Simulation summary

Calculations on Zr2CN (No. 123) (+2.25% [100] uniaxial strain, lateral dimensions fixed) with GGA-PBEsol (remark: without LO-TO splitting) yield a highest phonon wavenumber at q = 0 (without LO–TO splitting) of 520 cm^-1.
With SevenNet-l3i5 (machine-learned potential), we obtain for CdMnSb2S2 (No. 6) (remark: without LO-TO splitting) a highest phonon wavenumber at q = 0 (without LO–TO splitting) of 279 cm^-1.
Calculations on hafnium titanate (HfTiO4) (No. 115) with GGA-PBEsol (remark: without LO-TO splitting) yield a highest phonon wavenumber at q = 0 (without LO–TO splitting) of 691 cm^-1.
With rigid-ion Morse (force field), we obtain for GeSiO4 (Cmmm) (+1% uniaxial strain along [001]) (remark: without LO-TO splitting) a highest phonon wavenumber at q = 0 (without LO–TO splitting) of 999 cm^-1.
Calculations on Cd4ZnSe4Te (R3m) with GGA-PBE (remark: without LO-TO splitting) yield a highest phonon wavenumber at q = 0 (without LO–TO splitting) of 210 cm^-1.
Calculations on Ag3Co (No. 47) with GGA-PBE (remark: without LO-TO splitting) yield a highest phonon wavenumber at q = 0 (without LO–TO splitting) of 195 cm^-1.
With PET-OMAD-S (machine-learned potential), we obtain for Al7CuMo2Ta (No. 8) (remark: without LO-TO splitting) a highest phonon wavenumber at q = 0 (without LO–TO splitting) of 382 cm^-1.
With revPBE+D3(BJ), we obtain for Li3As (I4/mmm) (on the lattice of Li3Sb) (remark: without LO-TO splitting) a highest phonon wavenumber at q = 0 (without LO–TO splitting) of 374 cm^-1.
With r²SCAN, we obtain for Cd2SeTe (No. 123) (remark: without LO-TO splitting) a highest phonon wavenumber at q = 0 (without LO–TO splitting) of 139 cm^-1.
Calculations on CuCdO2 (No. 115) with DFT-LDA (remark: without LO-TO splitting) yield a highest phonon wavenumber at q = 0 (without LO–TO splitting) of 603 cm^-1.
With PBE+D3(BJ), we obtain for zinc blende ZnSe (remark: without LO-TO splitting) a highest phonon wavenumber at q = 0 (without LO–TO splitting) of 211 cm^-1. In the lab, it shows a highest zone-centre phonon of 207 cm⁻¹ (zincblende, Raman scattering).
Calculations on Sr10As5ClBr4 (R-3m) with PET-OMat-S (machine-learned potential) (remark: without LO-TO splitting) yield a highest phonon wavenumber at q = 0 (without LO–TO splitting) of 180 cm^-1.